First-principles data

r²SCAN+U gives Fe$_2$O$_9$W$_2$ (No. 15) an energy lowering from the most stable collinear to a spiral spin structure of 0.0 meV per magnetic atom, a departure from collinearity between the closest mutually rotated neighbouring moments in the spiral of 0.00 degrees and a twist rate of the spin spiral of 0 ° per nm.

r²SCAN predicts that the Ca$_2$Ge$_2$MnO$_{12}$Sr$_2$Ti(0 1 0) surface (No. 1) has an E$_{surf}$ of 1.2 J/m2.

r²SCAN+U gives MoNiO$_6$Ti (No. 2) a magnetic moment per atom of 0.0 μB/atom.

When In0.5Al0.5N (alloy, wurtzite, P63mc) is measured, the optical gap is 2.56 eV (film, sputtered on sapphire, degenerate n-type 10^20-10^21 cm-3, Burstein-Moss shifted). r²SCAN gives ordered In$_{0.5}$Al$_{0.5}$N (No. 122) a calculated lowest direct bandgap of 1.81 eV.

r²SCAN+U gives Ba$_4$Mo$_2$O$_{12}$Tc (No. 186) a mass per unit volume of 6.38 g/cc and a formation energy with respect to competing phases of 31 meV/atom.

Experimentally, FeO3V (phase not stated) has a saturation moment per atom of 0.03 μB (4.2 K, at 11 kG, weak net moment, vibrating coil magnetometer). r²SCAN+U gives FeO$_3$V (No. 2) a max. atomic moment of 3.70 Bohr magnetons, a magnetic polarization J of 0.00 T and an energy change from FM to the most stable non-FM ordering of -152 meV per magnetic atom.

r²SCAN gives CrRh$_2$Ru$_2$ (No. 166) a calculated E$_{gap}$ of 0.0 eV.

r²SCAN gives K$_3$Mn$_4$O$_{17}$Ta$_3$ (No. 156) a magnetic moment per atom of 0.0 μB/atom.

PBEsol+DMFT at 600 K, paramagnetic gives AlNb2O6 (P42/mnm) (double counting: following, bands: pbesol, kelvin: 600) a DMFT gap in the paramagnetic phase of 0.0 eV, a DMFT mass enhancement 1/Z of 1.80, a DMFT electronic specific heat coefficient per formula unit of 21.1 mJ/(mol K²), a max. long-lived local moment m$_z$ (DMFT, PM phase) of 0.30 Bohr magnetons and a largest equal-time local moment along one axis in DMFT of 1.41 Bohr magnetons.

r²SCAN+rVV10 gives MnP$_5$Sc$_3$Ti (No. 194) an E$_f$ of -1.4 eV per atom.

r²SCAN predicts that BeCoMn$_2$ (No. 136) has an E$_f$ of -0.1 eV per atom.

r²SCAN predicts that Mn$_2$Sc$_3$Si$_3$ (No. 63) has a modulus of rigidity of 75.1 GPa and an E-modulus of 180 GPa.

r²SCAN+rVV10 predicts that Cu$_3$N$_3$Nb$_2$S (No. 7) has a volume of 12 A^3/atom.

r²SCAN gives AlHf$_2$Mn$_3$ (No. 194) a volume of 16 A^3/atom.

r²SCAN gives SiV (No. 198) a magnetic moment per atom of 0.0 μB/atom.

r²SCAN+rVV10 gives the rock-salt lead sulfide(2 1 0) surface an E$_{surf}$ of 0.4 J/m2.

r²SCAN predicts that Al2MoO6 (R3) has a mass per unit volume of 4.42 g/cc, a formation energy with respect to competing phases of 127 meV/atom and a cohesive energy per atom of 5.97 eV per atom.

r²SCAN gives Ta2MoN (Pmn21) an E$_f$ of -0.7 eV per atom.

r²SCAN predicts that the HfTi$_2$(20$\bar{2}$1) surface (No. 191) has an E$_{surf}$ of 2.0 J/m2.

r²SCAN+rVV10 gives CdIn$_2$P$_2$Te (No. 44) a magnetic moment per atom of 0.0 μB/atom.

r²SCAN gives Co$_3$Si$_5$ (No. 12) a mass per unit volume of 5.53 g/cc, a formation energy with respect to competing phases of 16 meV/atom, a cohesive energy per atom of 5.09 eV per atom and a DOS(E$_F$) of 0.18 per eV per atom.

r²SCAN predicts that LaSc$_3$Si$_3$ (No. 71) has an E$_f$ of -0.7 eV per atom.

HSE gives AlPt$_3$Sc (No. 65) a calculated E$_{gap}$ of 0.0 eV.

r²SCAN predicts that Ru$_6$Si (No. 38) has an E$_f$ of -0.1 eV per atom.

r²SCAN+rVV10 gives BrFGd (No. 186) (remark: the magnetic order is undecided) a magnetic moment per atom of 2.7 μB/atom.

r²SCAN gives Be2PN3 (Cmc21) a volume of 8 A^3/atom.

r²SCAN+rVV10 gives Fr$_4$SnTe$_4$ (No. 114) a mass per unit volume of 5.27 g/cc and a formation energy with respect to competing phases of 66 meV/atom.

r²SCAN gives Gd$_2$NbO$_5$ (No. 14) a max. atomic moment of 6.86 Bohr magnetons, a magnetic polarization J of 0.00 T and an energy change from FM to the most stable non-FM ordering of -9 meV per magnetic atom.

Experimentally, MnAs (Pnma) has a volume of 16.73 Å³/atom (diffraction). r²SCAN gives manganese arsenide (MnAs) (No. 129) a volume of 22 A^3/atom.

r²SCAN+U predicts that CrO$_5$V$_2$ (No. 9) has an incompressibility of 214 GPa.

r²SCAN gives AlK$_3$O$_{17}$Si$_2$Ta$_4$ (No. 12) a calculated E$_{gap}$ of 3.0 eV.

r²SCAN predicts that CoCs$_4$F$_{12}$MnPb$_2$ (No. 5) has an E$_f$ of -2.7 eV per atom.